{"compound": "Ba12Cl5F19", "space_group": "P-62m", "system": "(11-20) facet, outermost layer Cl2F, subsurface 2 F, from the bulk band edges", "method": "r²SCAN", "electron affinity (EA) [eV]": 0.98}
{"compound": "RuGa3", "space_group": "P42/mnm", "system": "(0 0 1) facet, outermost layer half a plane of Ga, subsurface Ga, from the bulk band edges", "method": "HSE", "electron affinity (EA) [eV]": 3.67}
{"compound": "PrMoO4Br", "space_group": "P-1", "system": "(001) surface, ending in Br over O, from the bulk band edges", "method": "HSE", "remark": "4f levels left out", "electron affinity (EA) [eV]": 4.96}
{"compound": "MgRhF6", "space_group": "R-3", "system": "(0001) facet, outermost layer 3 F, subsurface Rh, from the bulk band edges", "method": "HSE", "electron affinity (EA) [eV]": 8.18}
{"compound": "LiSr3RuO6", "space_group": "R-3c", "system": "(10-11) facet, outermost layer half a plane of LiSr, subsurface O, from the bulk band edges", "method": "r²SCAN", "electron affinity (EA) [eV]": 2.69}
{"compound": "Ag2Mo2O7", "space_group": "P-1", "system": "(0 1 0) facet, outermost layer 2 O, subsurface O, from the bulk band edges", "method": "HSE", "electron affinity (EA) [eV]": 3.76}
{"compound": "cubic Cu3N", "system": "(1 0 0) facet, outermost layer half a plane of Cu, subsurface Cu2N, from the bulk band edges", "method": "r²SCAN", "electron affinity (EA) [eV]": 3.31}
{"compound": "NZP-type BaZr4(PO4)6", "system": "(01-12) facet, outermost layer P, subsurface O, from the bulk band edges", "method": "HSE", "electron affinity (EA) [eV]": 1.75}
{"compound": "Ca2HfSnN4", "space_group": "P2/m", "system": "(3 1 -1) facet, outermost layer N (out of Ca2HfSnN4), subsurface Ca2HfSnN3 (out of Ca2HfSnN4) and Ca2HfSnN4, from the bulk band edges", "method": "r²SCAN", "electron affinity (EA) [eV]": 2.41}
{"compound": "BaGa(BO3)F2", "space_group": "P63/m", "system": "(10-12) surface, ending in F (out of OF) over O (out of OF) and F, from the bulk band edges", "method": "r²SCAN", "electron affinity (EA) [eV]": 2.07}
{"compound": "CuGaAl4Se8", "space_group": "P-42m", "system": "(103) surface, ending in 2 Se over 2 Al, from the bulk band edges", "method": "HSE", "electron affinity (EA) [eV]": 4.17}
{"compound": "β-SnSe", "space_group": "Cmcm", "system": "(010) surface, ending in Sn over Se, from the bulk band edges", "method": "r2SCAN+rVV10", "electron affinity (EA) [eV]": 4.02, "observed": "SnSe (orthorhombic (GeS-type, Pnma)): electron affinity = 4.03 eV ((100) face, photoemission plus optical absorption)"}
{"compound": "YMoN3", "space_group": "C2/c", "system": "(0 1 0) facet, outermost layer 2 N, subsurface Y, from the bulk band edges", "method": "HSE", "electron affinity (EA) [eV]": 3.69}
{"compound": "Ba4HfO6", "space_group": "R-3c", "system": "(10-11) surface, ending in O over 2 Ba, from the bulk band edges", "method": "HSE", "electron affinity (EA) [eV]": -0.66}
{"compound": "Cu(IO3)2", "space_group": "P21/m", "system": "(001) surface, ending in 2 O over I, from the bulk band edges", "method": "HSE", "electron affinity (EA) [eV]": 3.83}
{"compound": "Sr3CuIrO6", "space_group": "C2/c", "system": "(010) surface, ending in Sr2O2 over Sr, from the bulk band edges", "method": "r²SCAN", "electron affinity (EA) [eV]": 2.14}
{"compound": "La2ZnSnO6", "space_group": "R-3", "system": "(0001) facet, outermost layer half a plane of Zn, subsurface LaO3, from the bulk band edges", "method": "HSE", "electron affinity (EA) [eV]": 1.02}
{"compound": "ordered BaHf0.125Ti0.875O3", "space_group": "I4mm", "system": "(1 1 0) facet, outermost layer half a plane of O, subsurface Ba4HfTi3O4, from the bulk band edges", "method": "HSE", "electron affinity (EA) [eV]": 3.66}
{"compound": "Ba4CaS5", "space_group": "R-3m", "system": "(10-17) surface, ending in half a plane of Ca over S, from the bulk band edges", "method": "r2SCAN+rVV10", "electron affinity (EA) [eV]": 2.03}
{"compound": "Tm(SeO3)Cl", "space_group": "Pnma", "system": "(101) surface, ending in O (out of SeO) over Se (out of SeO) and Cl, from the bulk band edges", "method": "r²SCAN", "remark": "4f levels left out", "electron affinity (EA) [eV]": 3.05}
{"compound": "ordered In0.75Al0.25As", "space_group": "P-43m", "system": "(1 1 0) facet, outermost layer As, subsurface 2 In, from the bulk band edges", "method": "HSE", "electron affinity (EA) [eV]": 4.32}
{"compound": "CsCl-type SrS", "system": "(1 1 0) facet, outermost layer SrS, subsurface SrS, from the bulk band edges", "method": "r²SCAN", "electron affinity (EA) [eV]": 1.90}
{"compound": "Ba6SnNb4O18", "space_group": "R-3m", "system": "(0001) facet, outermost layer Ba, subsurface 3 O, from the bulk band edges", "method": "r²SCAN", "electron affinity (EA) [eV]": 1.37}
{"compound": "Cu3POSe3", "space_group": "Cm", "system": "(1 1 0) facet, outermost layer half a plane of Se, subsurface CuSe, from the bulk band edges", "method": "r²SCAN", "electron affinity (EA) [eV]": 4.67}
{"compound": "LaP7", "space_group": "P21/c", "system": "(0 0 1) facet, outermost layer P, subsurface P, P and P, from the bulk band edges", "method": "HSE", "electron affinity (EA) [eV]": 4.47}
{"compound": "BaLaMgRuO6", "space_group": "I-4", "system": "(1 0 0) facet, outermost layer half a plane of O, subsurface half a plane of O and BaLaMgRuO2, from the bulk band edges", "method": "HSE", "electron affinity (EA) [eV]": 4.08}
{"compound": "aragonite-type SrCO3", "system": "(1 0 1) facet, outermost layer 2 O, subsurface SrC, from the bulk band edges", "method": "HSE", "electron affinity (EA) [eV]": 0.29}
{"compound": "AgOCN", "space_group": "P21/m", "system": "(1 0 0) facet, outermost layer O, subsurface C, from the bulk band edges", "method": "HSE", "electron affinity (EA) [eV]": 2.51}
{"compound": "CuZn2AlS4", "space_group": "I-42m", "system": "(0 0 1) facet, outermost layer half a plane of Zn, subsurface 2 S, from the bulk band edges", "method": "HSE", "electron affinity (EA) [eV]": 2.71}
{"compound": "Mg2OSe", "space_group": "Pmmn", "system": "(1 0 0) facet, outermost layer Mg2OSe, subsurface Mg2OSe, from the bulk band edges", "method": "r²SCAN", "electron affinity (EA) [eV]": 1.92}
{"compound": "Gd2WO6", "space_group": "P212121", "system": "(0 0 1) facet, outermost layer O, subsurface O, O and W, from the bulk band edges", "method": "r²SCAN", "electron affinity (EA) [eV]": 4.09}
{"compound": "Ba5P4", "space_group": "Cmce", "system": "(001) surface, ending in 2 Ba over P, from the bulk band edges", "method": "r2SCAN+rVV10", "electron affinity (EA) [eV]": 0.88}